First-principles data

optB86b-vdW predicts that SrCaBr₂ in R3̄m has a volume of 38.4 Å³/atom. vdW-DF2 gives CdI2-type nickel(IV) oxide (remark: doubtful: it relaxed to a cell whose proportions differ from the given one's by over 8%) a volume of 10.6 Å³/atom. r²SCAN+SOC gives B₅P₂AsBi₂ in C2 a volume of 15.1 Å³/atom. AM05 predicts that HfZr₃Ir₄As₄ in P4̄3m has a volume of 18.7 Å³/atom. vdW-DF2 gives Sn3ZnSSe3 in R3m (remark: doubtful: it relaxed to a cell whose proportions differ from the given one's by over 8%) a volume of 31.5 Å³/atom. DFT (PBEsol) gives AlBN₂ in P4̄m2 (pressurized to 7.5 GPa) a volume of 7.9 Å³/atom. r²SCAN+SOC gives Y₂WMo in P4mm a volume of 23.2 Å³/atom. DFT (PBEsol) gives orthorhombic perovskite lanthanum gallium oxide (-1.5% equibiaxial strain in (001)) a volume of 11.5 Å³/atom. In experiments on unstrained LaGaO3 (Pnma), the volume is 11.74 Å³/atom (diffraction). HSEsol gives La₆N₂Se₃S in C2 a volume of 23.6 Å³/atom. N12 gives CuGePAs in R3m a volume of 19.7 Å³/atom. DFT (r2SCAN) predicts that MgYZn₂ in Fm3̄m has a volume of 19.5 Å³/atom. PET-MAD-S 1.6 (machine-learned potential) predicts that SrMgAg₂In₂ in P3̄m1 has a volume of 24.6 Å³/atom. r²SCAN+D4 predicts that CaInAlTe₄ in P4/nbm has a volume of 33.2 Å³/atom. DFT (r2SCAN) gives InGa₂AlAs₄ in R3m a volume of 24.2 Å³/atom. SevenNet-0 (machine-learned potential) gives K₃LuTa₂O₈ in P3̄m1 a volume of 18.0 Å³/atom. DFT (PBEsol) predicts that HgCd3S3Se in R3m has a volume of 25.7 Å³/atom.